DFT results

Experimentally, CdSe (P63mc) has a Poisson's ratio of 0.37, a longitudinal speed of sound of 3.57 km/s (single crystal, low temperature, resonant Brillouin scattering), a transverse speed of sound of 1.54 km/s (300 K) and a Debye temperature of 180 K. PBE+D3(BJ) predicts that zinc-blende CdSe has a Hill-averaged Poisson ratio of 0.376, a v_L (polycrystal) of 3.516 km/s, an isotropic aggregate V_S of 1.569 km/s and a Debye temperature (elastic) of 172.2 K.
DFT-PBE gives SrMnZnSb2 (No. 62) a heat of formation of -0.38 eV atom⁻¹.
vdW-DF predicts that Pd2PSb2Cl (No. 4) has a mean atomic volume of 22.8 Å3/atom.
AM05 predicts that CrTiCN (No. 160) (remark: doubtful) has a mean atomic volume of 8.9 Å3/atom.
Measurements on MoPt2Si3 (Pmc21) find a = 3.484, b = 9.151, c = 5.482 Å (293 K, diffraction, on the paper's own axes). DFT-r2SCAN gives MoPt2Si3 (Pmc21) (+3% uniaxial strain along [100]) a lattice constant a of 3.597 Å, a b of 9.107 Å, a lattice constant c of 5.461 Å, a density of 10.59 g/cm^3, an average nearest-neighbor distance ⟨d_NN⟩ of 2.443 Å and a shortest Si–X distance (X in the first shell) of 2.389 Å.
GFN1-xTB (tight binding) predicts that In4Ga3AlN8 (Pm) (+2% biaxial strain in the (001) plane) has a mean atomic volume of 15.2 Å3/atom.
DFT-PBE predicts that In2Al2PSb3 (R3m) has a density of electronic states g(E) within roughly 0.2 eV on either side of the Fermi level of 0.059 states/eV per atom.
PET-OMAD-S (machine-learned potential) predicts that rock-salt TiN (No. 225) ((001) in-plane biaxial strain of -4.5%, no out-of-plane cell relaxation) has a lowest zone-centre optic mode frequency (negative when imaginary) of 521.1 1/cm.
Measurements on SnO2 (P42/mnm) find a band gap of 3.3 eV (powder, diffuse-reflectance absorption edge). DFT-PBE gives anatase-type SnO2 a calculated electronic band gap of 1.27 eV.
DFT-r2SCAN gives B2 ScPt (Pm-3m) a K_0 of 149 GPa.
DFT-PBEsol predicts that LaMn2Ge2 (I4/mmm) (spins ferromagnetic) has a heat of formation of -0.47 eV atom⁻¹.
DFT-PBE predicts that GeZrO4 (No. 115) has a calculated electronic band gap of 0.95 eV.
SevenNet-0 (machine-learned potential) gives BaCuOF (No. 129) a heat of formation of -2.01 eV atom⁻¹.
In the lab, AlSb (F-43m) shows a volume of 28.86 Å³/atom (diffraction). SevenNet-0 (machine-learned potential) predicts that wurtzite AlSb (No. 186) has a mean atomic volume of 30.3 Å3/atom.
DFT-r2SCAN gives FeNi4S8 (No. 166) a density of electronic states g(E) within roughly 0.4 eV on either side of the Fermi level of 0.417 states/eV per atom, a spin polarization around the Fermi energy of 3.01 % and a largest atomic spin magnetic moment of 3.329 μB.
DFT-PBEsol predicts that MnFe3 (No. 123) has a density of electronic states g(E) within roughly 0.2 eV on either side of the Fermi level of 1.033 states/eV per atom, an average Fermi velocity of 2.417 10⁵ m/s, a spin polarization around the Fermi energy of 42.35 % and a largest atomic spin magnetic moment of 2.284 μB.